formula, space group, system, lab value, functional, remark, result
Mg2PN3, #36, -1% biaxial strain in the (100) plane, -, DD-r2SCANH, -, theoretical lowest direct band-gap energy E_dir 6.858 eV
Ir2CoAl3, #123, -, -, MS0, -, ΔEf -0.94 eV per atom
CaPbScIn, #216, -, -, LDA, -, density of states N(E) averaged over approximately EF ± 0.2 eV 0.700 states/eV per atom; mean Fermi velocity ⟨vF⟩ 4.738 10⁵ m/s
Be3N2, #194, "+2.4% biaxial strain in the (0001) plane, other dimensions held", -, HSE06+BSE, -, binding energy of the lowest zero-momentum exciton 0.320 eV; lowest bright exciton energy 5.576 eV; refractive index at 589 nm including excitonic effects 2.236
ZrNb2Mo, #123, -, -, HSE06, -, density of states N(E) averaged over approximately EF ± 0.2 eV 0.910 states/eV per atom; mean Fermi velocity ⟨vF⟩ 4.641 10⁵ m/s; GH 55.32 GPa; aggregate Young's modulus Y (VRH) 148.8 GPa; stiffness matrix element C11 305.9 GPa; stiffness matrix element C12 88.39 GPa
Zr3S2Se4, #156, -, -, rVV10, -, effective mass of electrons 0.54 m0
Pt5AuIn2, #139, -, -, PET-OMAD-S (machine-learned potential), -, stiffness matrix element C44 74.19 GPa; Voigt-Reuss-Hill Poisson ratio ν_VRH 0.365; longitudinal sound velocity vl (polycrystalline) 3.901 km s⁻¹; S-wave velocity of the polycrystalline material 1.797 km s⁻¹; Debye temperature derived from elastic moduli 238.5 K
L12 TaIr3, #221, at 6 GPa, TaIr3 (Pm-3m) at ambient pressure: volume = 14.70 Å³/atom (diffraction), PET-MAD-S 1.6 (machine-learned potential), -, volume per atom 14.6 Å3/atom
HfMn2Cu2Zn, #44, -, -, vdW-DF2, doubtful: the cell and its end members may not have kept one structure, "E_mix (ref. HfCu4Zn and HfMn4Zn, both F-43m) 104.9 meV per atom"
Ni4BP, #123, -, -, r²SCAN, -, volume per atom 10.5 Å3/atom
Ta2ZrN3, #46, -, -, PBEsol, -, Debye temperature derived from elastic moduli 554.8 K
Zn4Se2STe, #6, -, -, Stillinger-Weber (force field), doubtful: it includes the strain energy of another functional's geometry, "E_mix (ref. Zn4Se3Te and Zn4S3Te, both Pmm2) -3.211 meV per atom"